Simulation summary

According to DFT (r2SCAN), sodium molybdate in Fd3̄m has a cell length a of 9.067 angstrom. As measured, it has a = 9.108 Å (spinel, 298 K).

At the PBE+D3(BJ) level, HfTiS4 in P2/m (remark: doubtful: the gap is so narrow that the bands may be crossed or inverted) shows a calculated E_g of 0.10 eV.

At the DFT (r2SCAN) level, a rock-salt barium selenide(110) slab (film 11.6 angstroms in thickness) shows a calculated E_g of 1.89 eV. Experimentally, bulk BaSe (Fm-3m) has a band gap of 3.58 eV.

At the LAK level, a laurionite-type HPbOBr(100) slab (film 3.6 angstroms in thickness) shows a conduction band minimum below the vacuum level of 3.21 eV.